How well do first-principles methods describe Re2O4Cl5 (P1)?

Volume
- calculated, rev-vdW-DF2: 21.83 Å³/atom
- calculated, r2SCAN+rVV10: 21.3 Å³/atom
- experiment: 22.82 Å³/atom (diffraction)